hexagonal lanthanum oxysulfide in P3̄m1, #164, +2.4% isotropic strain within the (112̄0) plane by HSE06@PBE → theoretical minimum direct energy gap 4.587 eV
titanium orthosilicate in Cmmm, #65, at the lattice parameters of GeSiO₄ by GW (G₀W₀@PBE) → theoretical minimum direct energy gap 2.997 eV
ordered SnSe₁.₂₅S₀.₇₅ in P3m1, #156 by r2SCAN+D3(BJ) → theoretical minimum direct energy gap 1.095 eV
strontium hydride fluoride in F4̄3m, #216 by GW (G₀W₀@PBE) → theoretical minimum direct energy gap 7.735 eV
marcasite-type iron diselenide, +2% isotropic strain within the (010) plane by B3LYP → theoretical minimum direct energy gap 2.393 eV
zinc-blende indium phosphide by DFT (PBE) → theoretical minimum direct energy gap 0.432 eV [observed: band gap = 1.42 eV (Varshni fit to 0 K)]
matlockite (PbFCl) in P4/nmm, #129 by r2SCAN meta-GGA → theoretical minimum direct energy gap 3.902 eV [observed: optical gap = 4.59 eV (single crystal, transmission edge)]
GaAl2N3 in P3m1, P3m1 order with 17% unlike pairs by PBE+D3(BJ) → theoretical minimum direct energy gap 3.235 eV [observed: GaAl2N3 (alloy, P63mc): band gap = 4.87 eV (film, optical transmittance and reflectance)]
ZrSn₂GeO₈ in Pmm2, #25 by GW (G₀W₀@PBE) → theoretical minimum direct energy gap 1.669 eV
Ti2N2O in Cmc21 by DFT (PBEsol) → theoretical minimum direct energy gap 2.187 eV
wurtzite AlP in P63mc, -3.6% biaxial strain in the (11-20) plane, other dimensions held by GW (G₀W₀@LDA) → theoretical minimum direct energy gap 3.192 eV [observed: unstrained AlP (phase not stated): smallest direct gap = 3.62 eV (77 K)]
B3P2As in I-4m2, -1% uniaxial strain along [100] by HSE06@PBE → theoretical minimum direct energy gap 1.812 eV
Cd₅S₂Se₂Te in I4̄m2, #119, -4.5% axial strain in the [001] direction by optB88-vdW → theoretical minimum direct energy gap 0.537 eV
GeSi3O8 in P2/m by DFT (PBE) → theoretical minimum direct energy gap 3.533 eV
BeMg₃O₄ (beryllium magnesium oxide) in I4̄2m, #121 by DFT (PBEsol) → theoretical minimum direct energy gap 3.900 eV
Zn₄S₃O in Cm, #8, -1.2% isotropic strain within the (010) plane by HSE06@PBE → theoretical minimum direct energy gap 1.917 eV
Ge₄STeSe₂ in Pm, #6, -0.5% isotropic strain within the (001) plane by DFT (PBEsol) → theoretical minimum direct energy gap 0.719 eV
gallium fluoride in R3̄c, #167 by AM05 → theoretical minimum direct energy gap 5.073 eV [observed: band gap = 9.8 eV]
SnSiS₂Se₂, free-standing 2D crystal by HSE06 hybrid DFT → theoretical minimum direct energy gap 1.474 eV
Ca3SiTe in P3m1, on the lattice of Ca3SiSe by HSE06+D3(BJ)-ATM → theoretical minimum direct energy gap 1.351 eV
PbGe₂SiO₈ in Cmm2, #35, at the lattice parameters of WGe₂SiO₈ by HSE03 → theoretical minimum direct energy gap 2.727 eV
MgSiNSb in P3m1, -1% uniaxial strain along [0001] by GW (G₀W₀@LDA) → theoretical minimum direct energy gap 0.792 eV
ordered SnS₁.₇₅Se₀.₂₅ in R3m, #160, +2.4% axial strain in the [112̄0] direction by HSE06@PBE → theoretical minimum direct energy gap 1.596 eV
Mg₃Al₃InSc₂O₁₂ in Cm, #8, ε_biax = +1.5% in the (001) plane, all other strains zero by r2SCAN meta-GGA → theoretical minimum direct energy gap 4.224 eV
sodium sulphide in P6₃/mmc, #194, under 8 GPa by GW (G₀W₀@PBE) → theoretical minimum direct energy gap 3.980 eV
Si2GeSn in P-4m2, +1.5% biaxial strain in the (001) plane, other dimensions held by LAK → theoretical minimum direct energy gap 0.724 eV
cubic hafnia in Fm3̄m, #225 by DFT (PBE) → theoretical minimum direct energy gap 3.798 eV [observed: HfO2 (monoclinic, P21/c): smallest direct gap = 5.61 eV (powder, 300 K, diffuse reflectance)]
SrCa₂F₆ (strontium calcium fluoride) in I4/mmm, #139, +2% isotropic strain within the (001) plane by PBE0 → theoretical minimum direct energy gap 9.623 eV
wurtzite beryllium selenide, ε_biax = +3% in the (0001) plane, all other strains zero by HSE06@PBE → theoretical minimum direct energy gap 4.598 eV [observed: unstrained BeSe (zincblende, F-43m): smallest direct gap = 5.5 eV (direct gap at zone centre)]
ScGaN2 in R3m, on the lattice of InGaN2 by RPBE → theoretical minimum direct energy gap 1.951 eV
ordered Sn₀.₅Ge₀.₅O₂ in Cmmm, #65, -1.5% axial strain in the [010] direction by HSE06@PBE → theoretical minimum direct energy gap 2.422 eV
KNaZn₂F₆ (potassium sodium zinc fluoride) in Fm3̄m, #225, under 9 GPa by WC → theoretical minimum direct energy gap 3.580 eV